Simulation summary

| Compound | Space group | Case | Functional | Remark | Result | observed |
|---|---|---|---|---|---|---|
| wurtzite MgO | P63mc | +5.4% shear strain between [1-100] and [0001] | PBE | - | directionally averaged hole effective mass (harmonic mean) 1.036 m0; strain energy per atom 6.487 meV atom⁻¹; shear component of the stress tensor 3.162 GPa | - |
| PdN6H12O4 | C2/m | +1.2% biaxial strain in the (001) plane | r2SCAN+rVV10 | - | strain energy per atom 0.041 meV atom⁻¹; average in-plane stress (σxx + σyy)/2 (tensile > 0) 0.540 GPa | - |
| tetragonal BaSrHf2O6 | P4/mmm, no. 123 | - | HSE06 | - | calculated energy gap 5.21 eV | - |
| tetragonal InGaO3 | I4/mcm, no. 140 | pressurized to 7.5 GPa | r²SCAN | - | electron effective mass 0.20 m0 | - |
| tetragonal Zn2SSe | P-4m2, no. 115 | (110) biaxial strain, ε = -0.75% | Stillinger-Weber (force field) | - | volume per atom 21.3 Å3/atom | - |
| monoclinic HfTaMoC3 | C2/c, no. 15 | +2% uniaxial deformation along [010], cell otherwise fixed | PBE | - | average nearest-neighbor distance 2.231 Å; minimum distance from C to its nearest neighbors 2.219 Å; longest center-to-vertex distance in the C coordination polyhedron 2.320 Å | - |
| tetragonal VMn5Co4 | P4/mmm, no. 123 | - | PET-OMat-S (machine-learned potential) | - | incompressibility 171 GPa | - |
| tetragonal Ta3Ag3Sn2 | P4mm, no. 99 | - | LDA | - | calculated energy gap 0.00 eV | - |
| tetragonal Mg5Se4Te | I-4m2, no. 119 | - | PBEsol | - | formation enthalpy -1.12 eV atom⁻¹ | - |
| TiVC2 | P4/mmm | - | PET-OMat-S (machine-learned potential) | - | volume per atom 9.6 Å3/atom | - |
| BN | Fmm2 | -1.5% biaxial strain in the (010) plane | GFN1-xTB (tight binding) | - | volume per atom 9.0 Å3/atom | unstrained BN (F-43m): volume = 5.91 Å³/atom (diffraction) |
| orthorhombic SnSi2Ge3 | Imm2, no. 44 | - | r²SCAN | - | a-axis lattice constant 4.046 Å; unit-cell edge length b 12.14 Å; lattice parameter c 5.736 Å; theoretical density 4.631 g cm⁻³; average nearest-neighbor distance 2.432 Å; minimum distance from Sn to its nearest neighbors 2.597 Å | - |
| tetragonal TaW4GeSi9 | I4mm, no. 107 | - | vdW-DF-cx | - | D(E) averaged from about 0.4 eV below to about 0.4 eV above EF 0.194 states/eV per atom | - |
| monoclinic SnSi3Ge4 | Pm, no. 6 | - | HSE06 | doubtful: it includes the strain energy of another functional's geometry | total energy minus that of the Cm configuration in which 42% of pairs are unlike -5.635 meV atom⁻¹ | - |
| orthorhombic MgZn3O4 | Pmm2, no. 25 | +1.6% uniaxial deformation along [100], cell otherwise fixed | PBE+U | doubtful | directionally averaged hole effective mass (harmonic mean) 0.730 m0 | - |
| tetragonal GeSb2Se4 | I-4m2, no. 119 | - | MACE-MPA-0 (machine-learned potential) | without LO-TO splitting | highest phonon wavenumber at q = 0 (without LO–TO splitting) 142 cm-1 | - |